Calculated properties

[PBEsol] Al5Ga3P2Sb6 in Pm: average volume per atom = 27 A^3/atom
[PBEsol] orthorhombic SrCd2 in Imma: average volume per atom = 28 A^3/atom [measured: volume 28.46 Å³/atom (diffraction)]
[HISS] tetragonal LiMgWPd9 in I4/mmm: average volume per atom = 15 A^3/atom
[MACE-MPA-0 (machine-learned potential)] Ti5NbZn6 in Immm: average volume per atom = 16 A^3/atom
[PET-OMat-S (machine-learned potential)] tetragonal Ni2ZrGe2 in I4/mmm: average volume per atom = 15 A^3/atom
[r2SCAN] orthorhombic FePd2Mn3Ni9 in Imm2: average volume per atom = 12 A^3/atom
[MACE-MPA-0 (machine-learned potential)] monoclinic ordered Ta0.375Nb0.625Co in Cm: average volume per atom = 14 A^3/atom
[PBEsol] rhombohedral Sc4Pt2AuAg in R-3m: average volume per atom = 18 A^3/atom
[HSE06] trigonal CsPbTlBr6 in P312: average volume per atom = 44 A^3/atom
[r2SCAN] monoclinic InGa4AlP4Sb2 in Cm: average volume per atom = 24 A^3/atom
[EAM (force field)] Fe2Co5Pd5 in C2/m: average volume per atom = 13 A^3/atom
[PBEsol] rhombohedral Zn2Al3MnS8 in R-3m: average volume per atom = 17 A^3/atom
[PBEsol] orthorhombic MgMnSTe in Pmc2_1: average volume per atom = 26 A^3/atom
[PET-OMat-S (machine-learned potential)] BaRh2Zn in R-3m: average volume per atom = 24 A^3/atom
[PET-OMAD-S (machine-learned potential)] cubic Ag3BiSe4 in P-43m: average volume per atom = 27 A^3/atom
[PBEsol] monoclinic Ca6SeTe4S in C2/m: average volume per atom = 29 A^3/atom